formula & symmetry & case & theory & remark & result & lab value \\
\hline
Cs2AgSbCl6 double perovskite & Fm-3m & +3.6% shear strain between [110] and [001] & PBEsol & - & static dielectric constant 12.9 & - \\
NbV$_{2}$MoO$_{6}$ & R3, rhombohedral & - & PW91 & doubtful & net spin moment 0.29 μB/atom & - \\
MnCrGa$_{2}$ & Fm$\bar{3}$m, cubic & [110]–[001] shear strain: +1.5% & LDA & - & net spin moment 1.04 μB/atom & - \\
InB$_{3}$P$_{4}$ & Amm2, orthorhombic & - & GFN1-xTB (tight binding) & - & computed energy gap 0.00 eV & - \\
MnFe$_{2}$CoPd$_{8}$ & Pmm2, orthorhombic & - & MACE-MPA-0 (machine-learned potential) & without LO-TO splitting & top zone-centre optical mode 208 cm^-1 & - \\
ZrCr3N4 & Cmmm & - & r2SCAN & doubtful & electronic density of states near the Fermi level (within about 0.2 eV) 0.192 states/eV per atom; spin polarization near E$_{F}$ -5.86 % & - \\
3C-SiC & F$\bar{4}$3m, cubic & - & optB86b-vdW & - & Poisson's ratio (Voigt–Reuss–Hill average) 0.165; estimated Vickers hardness (empirical correlation) 28.00 GPa; longitudinal sound velocity v$_{l}$ (polycrystalline) 12.05 km/s; polycrystalline transverse sound velocity 7.632 km/s; elastic Debye temperature θ$_{D}$ 1143 K & Poisson's ratio 0.16 (beta, ceramic, sintered, about 93% dense), microindentation hardness 25.5 GPa (β), longitudinal speed of sound 11.2 km/s (cubic), Debye temperature 1200 K (3C); SiC (phase not stated): transverse speed of sound 7485 m/s (ceramic) \\
Al$_{2}$PAs & Ima2, orthorhombic & - & SevenNet-l3i5 (machine-learned potential) & - & incompressibility 78 GPa & - \\
Mn$_{2}$SSe & R$\bar{3}$m, rhombohedral & (0001)-plane biaxial strain: +1.5% & PBEsol & - & atomic volume 17.4 Å3/atom & - \\
Si3H & - & sheet, +1% biaxial strain in its plane & BLYP & - & electron affinity χ 3.46 eV & - \\
TeI & - & sheet, biaxial strain ε$_{∥}$ = +1.5% & WC & - & electron affinity χ 4.66 eV & - \\
TlF & Pm-3m & - & LDA & - & orientationally averaged effective hole mass (harmonic average) 0.168 m_e & - \\
L10 AgAu & P4/mmm, tetragonal & - & EAM (force field) & - & atomic volume 16.8 Å3/atom & - \\
AgI & Pm-3m & - & PBE & - & atomic volume 28.6 Å3/atom & AgI (P6mm): volume 34.45 Å³/atom (diffraction) \\
ScAl$_{2}$F$_{9}$ & P4/mmm, tetragonal & - & PET-MAD-S 1.6+D3(BJ) (machine-learned potential) & - & modulus of rigidity (Hill average) 61.45 GPa; Young's modulus E in the Hill approximation 156.7 GPa; elastic stiffness coefficient c$_{11}$ 296.7 GPa; elastic stiffness coefficient c$_{12}$ 27.97 GPa; elastic stiffness coefficient c$_{13}$ 23.96 GPa; elastic stiffness coefficient c$_{33}$ 298.6 GPa & - \\
HfSnO4 & P4/mmm & at 12 GPa & LDA & - & atomic volume 10.2 Å3/atom & - \\
tetragonal perovskite SrRuO$_{3}$ & I4/mcm, tetragonal & (110)-plane biaxial strain: +0.5% & r2SCAN & - & atomic volume 12.3 Å3/atom & unstrained SrRuO3 (Pnma): volume 12.08 Å³/atom (diffraction) \\
NaLiClBr & R3m, rhombohedral & - & PBE & - & cell parameter a 3.950 angstrom; c-axis length 19.56 angstrom; density 2.738 g/cm³; mean nearest-neighbour (NN) spacing 2.743 angstrom; smallest first-neighbour distance of sodium 2.817 angstrom; largest Na–ligand distance in the first coordination shell 2.956 angstrom & - \\
PbCdTe$_{2}$ & R$\bar{3}$m, rhombohedral & (11$\bar{2}$0)-plane biaxial strain: +0.5% & PET-OMAD-S (machine-learned potential) & - & atomic volume 30.1 Å3/atom & - \\
SiGe & Imm2, orthorhombic & - & PBEsol & - & modulus of rigidity (Hill average) 55.73 GPa; Young's modulus E in the Hill approximation 136.0 GPa; Poisson's ratio (Voigt–Reuss–Hill average) 0.220; estimated Vickers hardness (empirical correlation) 8.416 GPa; longitudinal sound velocity v$_{l}$ (polycrystalline) 6.317 km/s & - \\
MgZn$_{7}$Te$_{8}$ & Pm, monoclinic & uniaxial strain ε = +0.8% along [100] & PBEsol & - & orientationally averaged effective hole mass (harmonic average) 0.235 m_e; strain energy E$_{s}$ 0.306 meV/atom; stress along the uniaxial loading direction (positive for tension) 0.467 GPa & - \\
Mg$_{3}$Zr$_{2}$O$_{7}$ & Cmc2$_{1}$, orthorhombic & - & r2SCAN & - & computed energy gap 4.91 eV & - \\
Ge2Sn3Si3 & R3m & at 0.5 GPa & GFN1-xTB (tight binding) & - & atomic volume 26.3 Å3/atom & - \\
Sr$_{2}$CdFeO$_{4}$ & I4/mmm, tetragonal & (100)-plane biaxial strain: -2.4% & PBEsol & - & net spin moment 0.38 μB/atom & - \\
Fe$_{2}$PtNi$_{9}$ & P4/mmm, tetragonal & (001)-plane biaxial strain: +1% & MACE-MPA-0 (machine-learned potential) & - & strain energy E$_{s}$ 1.855 meV/atom; average in-plane stress (tensile positive) 2.494 GPa & - \\
KMoS2 & P-1 & -2% uniaxial strain along [100] & PBEsol & doubtful & orientationally averaged effective hole mass (harmonic average) 2.002 m_e & - \\
Mg3CO & Cmme & at 4 GPa & LDA & - & atomic volume 13.0 Å3/atom & - \\
ScInN$_{2}$ & R$\bar{3}$m, rhombohedral & uniaxial strain ε = -0.75% along [0001] & PBEsol & - & computed energy gap 1.89 eV & - \\
MgTi$_{4}$O$_{8}$ & R$\bar{3}$m, rhombohedral & +1.5% biaxial strain parallel to (0001), zero out-of-plane strain & LDA & - & electronic density of states near the Fermi level (within about 0.4 eV) 0.339 states/eV per atom; strain energy E$_{s}$ 5.933 meV/atom; average in-plane stress (tensile positive) 5.731 GPa & - \\
SrPbCl$_{4}$ & P4/nmm, tetragonal & - & r²SCAN+D3(BJ) & doubtful & average electron effective mass 0.63 m_e & - \\
NbSnS4 & P2/m & -2.25% uniaxial strain along [010] & PBE+D3(BJ) & - & atomic volume 20.7 Å3/atom & - \\
Hf$_{2}$Zr$_{3}$S$_{10}$ & C2/m, monoclinic & - & SevenNet-l3i5 (machine-learned potential) & - & lowest optical-branch frequency at the BZ center (negative for an imaginary mode) 47.94 cm^-1 & - \\